DFT results

monoclinic PtNb2Te6 (C2/m) / r2SCAN+D3(BJ) / formation energy per atom: -0.48 eV per atom
rhombohedral ordered GaTe0.25Se0.75 (R3m) / LDA (remark: doubtful: it includes the strain energy of another functional's geometry) / formation energy per atom: -0.47 eV per atom
orthorhombic MnFeNi4 (Pmmm) / MACE-MPA-0 (machine-learned potential) / formation energy per atom: -0.04 eV per atom
rhombohedral MgGe2 (R-3m) / LDA / formation energy per atom: -0.07 eV per atom
trigonal Ca2ZnO3 (P-3m1) / RPA@r2SCAN (remark: doubtful: it includes the strain energy of another functional's geometry) / formation energy per atom: -2.66 eV per atom
hexagonal YbAu2 (P6/mmm) / LAK / formation energy per atom: -0.92 eV per atom
trigonal Al3GaS4F4 (P3m1) / rVV10 / formation energy per atom: -2.01 eV per atom
ZnAl2O4 (Cmcm) / r²SCAN / formation energy per atom: -2.78 eV per atom [measured: ZnAl2O4 (cubic, Fd-3m): formation enthalpy -2071.1 kJ/mol (298 K)]
hexagonal ZrScGa4 (P6/mmm) / r2SCAN+SOC / formation energy per atom: -0.58 eV per atom
tetragonal TaW7 (P4/mmm) / PET-MAD-S 1.6 (machine-learned potential) / formation energy per atom: -0.04 eV per atom
Co2Al2Cu3 (I4mm) / SOGGA (remark: doubtful: it includes the strain energy of another functional's geometry) / formation energy per atom: -0.16 eV per atom
Mg4Nb2O9 (P321), P321 order with 50% unlike pairs / r²SCAN / formation energy per atom: -2.92 eV per atom [measured: Mg4Nb2O9 (P-3c1): formation enthalpy -4424 kJ/mol (powder, DSC heat of reaction of MgO with Nb2O5)]
cubic Nb3Ir (Pm-3n) / LDA / formation energy per atom: -0.42 eV per atom
tetragonal Ta3Ni4 (I4/mmm) / MS-B86bl (remark: doubtful: it includes the strain energy of another functional's geometry) / formation energy per atom: -0.27 eV per atom
Sr3Sc2Cu2O5Se2 (I4/mmm) / SevenNet-l3i5 (machine-learned potential) / formation energy per atom: -2.38 eV per atom
trigonal Ru4Cu5Al3 (P3m1) / MACE-MPA-0 (machine-learned potential) / formation energy per atom: -0.12 eV per atom